Computed values

r2SCAN predicts that Ni3FeY2P4 (space group P-4m2) has an atomic volume of 14 Å³ per atom.
r²SCAN+rVV10 predicts that Hf4SrS8 (space group C2/m) has an atomic volume of 25 Å³ per atom.
r2SCAN predicts that MgCo2Ga2 (space group P4/mbm) has an atomic volume of 14 Å³ per atom.
r2SCAN predicts that NiCu8Au2 (space group C2/m) has an atomic volume of 13 Å³ per atom.
r²SCAN+rVV10 predicts that CdN4H10S2O8 (space group P-1) has an atomic volume of 9 Å³ per atom. Experiment gives it a volume of 9.10 Å³/atom (120 K, diffraction).
r2SCAN predicts that AlGa4Zn3 (space group R-3m) has an atomic volume of 17 Å³ per atom.
r²SCAN+rVV10 gives Pb2YUS6 (space group R3) an atomic volume of 27 Å³ per atom.
r2SCAN predicts that Cu8Mg3Sc (space group P3m1) has an atomic volume of 14 Å³ per atom.
r2SCAN predicts that TaZr3 (space group Cmcm) has an atomic volume of 22 Å³ per atom.
r2SCAN gives Ni12Pt3Zn (space group P4/mmm) an atomic volume of 12 Å³ per atom.
r2SCAN predicts that AgCu3 (space group P63/mmc) has an atomic volume of 13 Å³ per atom.
r2SCAN gives EuPO4 (space group P21/c) an atomic volume of 12 Å³ per atom. In the lab, it shows a volume of 11.73 Å³/atom (diffraction).
r²SCAN+rVV10 predicts that C4H6N4O7 (space group P-1) has an atomic volume of 9 Å³ per atom. As measured, C4H6N4O7 (P-1) has a volume of 9.57 Å³/atom (100 K, diffraction).
r2SCAN predicts that Ni5Co (space group Amm2) has an atomic volume of 11 Å³ per atom.
r²SCAN+U+rVV10 gives Co2SrCsBr8 (space group P-1) an atomic volume of 34 Å³ per atom.
r2SCAN predicts that Ba3Te3O8Br2 (space group Pnma) has an atomic volume of 22 Å³ per atom.
r2SCAN gives Ga2IrSc (space group P21/m) an atomic volume of 17 Å³ per atom.
r²SCAN+rVV10 predicts that La5SbS4 (space group I4/mmm) has an atomic volume of 27 Å³ per atom.
r2SCAN gives La2GdMg3Ir2Pd (space group Amm2) an atomic volume of 22 Å³ per atom.
r²SCAN+U predicts that Co3Eu2O8 (space group C2/m) has an atomic volume of 11 Å³ per atom.
r2SCAN predicts that PdNiMg2 (space group P4/mmm) has an atomic volume of 15 Å³ per atom.
r2SCAN gives SnPbBa (space group P3m1) an atomic volume of 37 Å³ per atom.
r2SCAN gives In3NiY2 (space group Pmm2) an atomic volume of 23 Å³ per atom.
r²SCAN+U gives Cs2NpI4Cl2 (space group C2/m) an atomic volume of 44 Å³ per atom.
r²SCAN+U predicts that K2UB2O6 (space group R-3m) has an atomic volume of 14 Å³ per atom.
r2SCAN predicts that AgF (space group P63/mcm) has an atomic volume of 16 Å³ per atom. In experiments on AgF (Fm-3m), the volume is 14.89 Å³/atom (diffraction).
r2SCAN predicts that NaSbTeO6 (space group P-31c) has an atomic volume of 13 Å³ per atom.
r²SCAN+rVV10 gives WO2F2 (space group Cc) an atomic volume of 12 Å³ per atom.
r²SCAN+rVV10 gives C16H32CoN6O14 (space group P-1) an atomic volume of 9 Å³ per atom.
r2SCAN gives K4NaMg3F12 (space group Im-3m) an atomic volume of 13 Å³ per atom.
r2SCAN gives CdPdCs2H6 (space group Fm-3m) an atomic volume of 18 Å³ per atom.
r2SCAN predicts that Hf3AlN (space group Cmcm) has an atomic volume of 17 Å³ per atom.